DFT results

Q: What does DFT (r2SCAN) give for GdZnGa in P6$_{3}$/mmc?
A: The interband ε2 (0.5 eV) is 35, the interband ε2 (0.75 eV) is 27, the interband ε2 (1 eV) is 23, the interband ε2 (1.25 eV) is 25, the interband ε2 (1.5 eV) is 22 and the interband ε2 (2 eV) is 15.

Task: estimate the DFT (r2SCAN) result for Sc2Ru5B4 in Pbam.
Answer: nearest neighbours (B–B) 1.88 Å, nearest neighbours (Ru–B) 2.17 Å and nearest neighbours (Sc–Ru) 2.64 Å

Task: estimate the DFT (r2SCAN) result for Y$_{4}$Zr$_{3}$O$_{12}$ in P-1.
Answer: mean Bader basin volume (Y) 12.3 Å³, mean Bader basin volume (Zr) 10.4 Å³ and mean Bader basin volume (O) 14.3 Å³

Task: estimate the r2SCAN+rVV10 result for Tl2US4 in Pbam.
Answer: field gradient Vzz (Tl) -5.54 ×10²¹ V/m² and field gradient's asymmetry (Tl) 0.46

Task: estimate the DFT (r2SCAN) result for Hf$_{2}$Nb$_{2}$Pd in I4/mmm.
Answer: shear modulus 57.5 GPa, Young's modulus 153 GPa, Poisson ratio 0.33, density 11.6 g/cm³, hydrostatic bulk modulus 155 GPa and universal anisotropy index 0.00

Task: estimate the r2SCAN+rVV10 result for Cs6RaI8 in R-3.
Answer: energy of formation -1.80 eV per atom

Task: estimate the DFT (r2SCAN) result for BaPd4Au8 in I4/mmm.
Answer: calculated band gap with spin-orbit coupling 0.00 eV

Task: estimate the DFT (r2SCAN) result for Sr$_{2}$IrPdIn$_{4}$ in Amm2 (remark: metallic, and in good metals electrons carry most of the heat).
Answer: bulk over shear modulus 1.99, longitudinal sound speed 3.45 km/s, transverse sound speed 1.89 km/s, mean sound speed 2.11 km/s, Debye temperature 216 K and minimum lattice thermal conductivity 0.48 W/(m K)

Task: estimate the DFT (r2SCAN) result for Ti$_{2}$VAuN in P4/mmm.
Answer: mean Bader charge (Ti) 1.52 e, mean Bader charge (V) 1.10 e, mean Bader charge (Au) -2.19 e and mean Bader charge (N) -1.95 e

Q: What does r2SCAN+rVV10 give for Cs$_{2}$Cd$_{2}$Te$_{2}$S in C2/m?
A: The calculated band gap is 2.04 eV.

Task: estimate the DFT (r2SCAN) result for Y$_{3}$Pt$_{12}$Sb in P4/mmm.
Answer: colour CIELAB (L*) 79, colour CIELAB (a*) -2, colour CIELAB (b*) -5 and colour CIELAB (C*) 6

Task: estimate the hybrid DFT (HSE06) result for BiSbTeSe2 in R3m.
Answer: calculated least direct gap 0.73 eV, calculated band gap with spin-orbit coupling 0.08 eV and calculated least direct gap with spin-orbit coupling 0.08 eV
Experimentally, BiSbTeSe2 (alloy, R-3m) has a band gap of 0.16 eV (300 K, onset of infrared transmittance) and a band gap of 0.26 eV (5 K, onset of infrared transmittance).